First-principles data

- MgCd2WN4 (I-42m): PBEsol bulk modulus 129 GPa
- CsRb2TeF (P4/mmm, #123): TASK mean electron effective mass 0.43 electron masses
- TlF (P4/nmm, #129), at a pressure of 1.5 GPa: r2SCAN+rVV10 lowest optical phonon at the zone centre (negative if imaginary) 42.31 cm⁻¹
- ordered Ge0.5Si0.5O2 (P21/c, #14): PBEsol (remark: without LO-TO splitting) highest zone-center phonon frequency 870 cm⁻¹
- MnFeB2 (Imm2, #44): PBEsol lowest optical phonon at the zone centre (negative if imaginary) 273.7 cm⁻¹
- IrRhCdPb (F-43m, #216), cell parameters taken from IrRhCdGa: PBEsol density of states within about 0.2 eV of the Fermi level 0.572 states/eV per atom, mean Fermi velocity 4.276 10⁵ m/s
- Ag2PbO2 (C2/c, #15), (010) in-plane biaxial strain of -1.2%: SCAN+rVV10 theoretical band gap 1.38 eV
- ordered Hf0.75Ti0.25O2 (P-43m, #215): PET-OMAD-S (machine-learned potential) shear modulus (Hill average) 49.10 GPa, Young's modulus (Hill average) 137.6 GPa, elastic constant C11 385.0 GPa, elastic constant C12 154.6 GPa, elastic constant C44 25.38 GPa, Poisson's ratio (Hill average) 0.401
- Ba2YAsO6 (Fm-3m): r2SCAN volume 13.8 Å³ per atom
- ZrZnGa (F-43m, #216): PBEsol lowest optical phonon at the zone centre (negative if imaginary) 178.2 cm⁻¹
- CdIn2SiO6 (R3, #146), (0001) in-plane biaxial strain of +2.25%: r2SCAN+D4 volume 11.6 Å³ per atom
- La3TlIn (Imm2, #44): r2SCAN density of states within about 0.4 eV of the Fermi level 0.920 states/eV per atom, highest zone-centre vibration of the computed cell 128.5 cm⁻¹, energy of mixing from La3In2 and La3Tl2 in the Immm structure 2.236 meV/atom
- InAl3As3Sb (P3m1, #156): PET-OMat-S (machine-learned potential) shear modulus (Hill average) 30.27 GPa, Young's modulus (Hill average) 76.83 GPa, elastic constant C11 97.80 GPa, elastic constant C12 37.51 GPa, elastic constant C13 28.58 GPa, elastic constant C33 114.2 GPa
- TiNi2Al9 (P-1, #2): BEEF-vdW density of states within about 0.4 eV of the Fermi level 0.485 states/eV per atom
- Rh2AuGe (P4/mmm, #123), cell parameters taken from Rh2CuGe: PET-OMat-S (machine-learned potential) lowest optical phonon at the zone centre (negative if imaginary) 40.49 cm⁻¹
- Li2ZnCl4 (P-42m, #111): SG4 volume 23.0 Å³ per atom [experimental value: Li2ZnCl4 (Fd-3m): volume 19.77 Å³/atom (diffraction)]
- RbMgAgTe2 (I-4m2, #119): TASK mean electron effective mass 0.26 electron masses
- TaAu5 (C2/m, #12), at a pressure of 12 GPa: r2SCAN+SOC volume 16.4 Å³ per atom
- WFe (Cmmm): PBEsol (remark: without LO-TO splitting) highest zone-center phonon frequency 247 cm⁻¹
- Ac2SeSBr2 (P-4m2, #115), under biaxial strain of +1.5% in the (001) plane, other dimensions fixed: r2SCAN+D3(BJ) energy relative to the unstrained cell 5.530 meV/atom, mean in-plane stress, positive in tension 1.767 GPa
- TaVMoRu (P4mm, #99), (100) in-plane biaxial strain of +1.5%: PBEsol (remark: without LO-TO splitting) highest zone-center phonon frequency 293 cm⁻¹
- YScAlN3 (P3m1, #156), +1% strain applied along the [0001] axis: PBEsol lowest optical phonon at the zone centre (negative if imaginary) 141.8 cm⁻¹, mean lattice thermal conductivity at 300 K 7.795 W/(m K), lattice thermal conductivity across the c axis at 300 K 8.145 W/(m K), lattice thermal conductivity along the c axis at 300 K 7.094 W/(m K), mean lattice thermal conductivity at 300 K with a single isotope of each element 7.795 W/(m K)
- NbRuPt2 (P4/mmm, #123): TM density of states within about 0.2 eV of the Fermi level 0.628 states/eV per atom, mean Fermi velocity 3.879 10⁵ m/s
- KTe (Pbam, #55), cell parameters taken from RbTe: r2SCAN lowest optical phonon at the zone centre (negative if imaginary) 27.67 cm⁻¹
- Zr3N2 (R-3m), -2.4% uniaxial strain along [1-100]: PBEsol volume 14.0 Å³ per atom
- Ag2SbAlS4 (I-4, #82): HSE06 theoretical smallest direct gap 2.067 eV, hole mass (harmonic mean over directions) 0.766 m_e, elastic constant C11 62.46 GPa, elastic constant C12 49.48 GPa, elastic constant C13 49.73 GPa, elastic constant C33 68.72 GPa
- BaHgSbH (P4/nmm, #129), cell parameters taken from BaHgAsH: PET-MAD-S 1.6 (machine-learned potential) lowest optical phonon at the zone centre (negative if imaginary) 50.46 cm⁻¹
- In4GaPAs4 (R3m), +4.5% biaxial strain in the (0001) plane, other dimensions held: PBEsol (remark: without LO-TO splitting) highest zone-center phonon frequency 313 cm⁻¹
- alpha-W, -0.5% strain applied along the [111] axis: PBEsol resistivity from phonons at 300 K (in the basal plane) 5.079 μΩ cm, resistivity from phonons at 300 K (along c) 5.044 μΩ cm, electron-phonon coupling constant λ 0.299, electrons' mean free path at 300 K 17.39 nm [experimental value: unstrained W (bcc, Im-3m): resistivity 5.6 μΩ cm (298 K), resistivity 5.65 μΩ cm (293 K), electron–phonon coupling constant 0.25]
- CuInSn (Ima2, #46): r2SCAN density 8.207 g/cm³, mean distance to the nearest neighbour 2.788 Å, lattice constant a 5.414 Å, lattice constant b 6.635 Å, lattice constant c 6.693 Å, mean distance from the Cu site to its 10 nearest neighbours 2.811 Å
- HfPt2Zn (P4/mmm, #123): PET-MAD-S 1.6 (machine-learned potential) elastic constant C44 61.77 GPa, Poisson's ratio (Hill average) 0.358, longitudinal speed of sound in a polycrystal 3.962 km/s, transverse speed of sound in a polycrystal 1.862 km/s, elastic Debye temperature 247.5 K
- LiBC (P-6m2, #187): PBEsol lowest optical phonon at the zone centre (negative if imaginary) 348.5 cm⁻¹